Computed values

VRh [Cmmm] by r2SCAN meta-GGA -> E_form -0.4 eV/atom
Li2Ca2MgO4 [R-3m] by r2SCAN meta-GGA -> E_form -2.7 eV/atom
Fe4Co3Ga [R-3m] by r2SCAN meta-GGA -> net magnetic moment μ 1.9 Bohr magnetons per atom
elpasolite K2LiAlF6 [Fm-3m] by GGA-PBE -> cell volume per atom 13 Å³ per atom; vs observed: volume = 12.06 Å³/atom (diffraction)
double perovskite Ba2ScNbO6 by r2SCAN meta-GGA -> E_form -3.4 eV/atom
EuIrIn4 [Cmcm] by r2SCAN meta-GGA -> shear modulus 30 GPa, Young's modulus of elasticity 80 GPa
S2O3Cl4 [P-1] by r2SCAN+D4 -> density 2.25 g/cm³, energy relative to the most stable decomposition products 66 meV/atom
RbMn2AlO6 [C2/m] by r2SCAN+rVV10 -> cell volume per atom 14 Å³ per atom
LaAu2Sb [R-3m], spin-paired calculation by r2SCAN meta-GGA -> bulk modulus K 82 GPa
Na2CdS2 [Pbcn] by r2SCAN meta-GGA -> cell volume per atom 24 Å³ per atom
BaYCo2O5 [P4/mmm] by r2SCAN+U -> E_form -2.4 eV/atom
Co5O8 [C2/m] by r2SCAN+U -> maximum local magnetic moment 2.62 μ_B
Pt5SiSb [P4/mmm] by r2SCAN meta-GGA -> cell volume per atom 16 Å³ per atom
Sc6Mg2H11 [P3m1], spin-paired calculation by r2SCAN meta-GGA -> density 2.61 g/cm³, E_coh 3.43 eV/atom, density of states at the Fermi level 0.28 per eV per atom
cubic Rb2KInF6 by PBE0 -> computed bandgap energy 8.2 eV
RuSn [P2_13] by r2SCAN meta-GGA -> E_form 0.0 eV/atom